Calculated properties

Li₂P₂S₆ (space group Pnnm) was studied in r²SCAN, where its volume equals 21.6 Å³/atom. Experiment gives Li2P2S6 (C2/m) a volume of 20.67 Å³/atom (diffraction).
HgIBr (space group Pna21) was studied in r²SCAN+rVV10, where its volume equals 35.7 Å³/atom.
Within r²SCAN, Ba2LaCu3O6 (space group P4/mmm) is found to have a volume of 15.2 Å³/atom.
Cd₂Mg₂Pt (space group Pn3̄m) was studied in r²SCAN, where its volume equals 23.6 Å³/atom.
AuNb₃ (space group Pm3̄n) was studied in GGA-PBE, where its volume equals 17.9 Å³/atom. As measured, it has a volume of 17.66 Å³/atom (diffraction).
kröhnkite-type Na₂Cd(SO₄)₂·2H₂O was studied in r²SCAN+rVV10, where its volume equals 10.4 Å³/atom. Measurements on it find a volume of 10.84 Å³/atom (diffraction).
Within r²SCAN, InKS₂ (space group P4₁2₁2) is found to have a volume of 28.4 Å³/atom. Measurements on InKS2 (C2/c) find a volume of 27.91 Å³/atom (diffraction).
Within r²SCAN, C₅Cd₂La₂N₁₀ (space group C2/m) is found to have a volume of 14.3 Å³/atom.
NaTiF4 (space group Fdd2) was studied in r²SCAN+U, where its volume equals 13.1 Å³/atom. Experiment gives NaTiF4 (Pbcn) a volume of 13.21 Å³/atom (diffraction).
Within r²SCAN, CuLaTe (space group Pnma) is found to have a volume of 27.7 Å³/atom.
F₈V₃ (space group C2/m) was studied in r²SCAN+U, where its volume equals 12.8 Å³/atom.
Within r²SCAN, Be₂MgNb₂S₆ (space group Pm) is found to have a volume of 16.8 Å³/atom.
Within r²SCAN+D4, Br₃H₅NP (space group P1̄) is found to have a volume of 17.4 Å³/atom.
ordered Rb₁.₅Li₁.₅Sb (space group R3̄m) was studied in r²SCAN+rVV10, where its volume equals 35.6 Å³/atom.
Ti3VMo3 (space group Pmm2) (no spin) was studied in r²SCAN+rVV10, where its volume equals 15.6 Å³/atom.
Bi₂CsIO₃ (space group R3m) was studied in r²SCAN+rVV10, where its volume equals 29.3 Å³/atom.